| compound | space group | method | average volume per atom [Å3/atom] | experiment |
|---|---|---|---|---|
| TaYO4 | P-4m2, #115 | GGA-PBEsol | 11.2 | TaYO4 (P2/c): volume = 12.25 Å³/atom (diffraction) |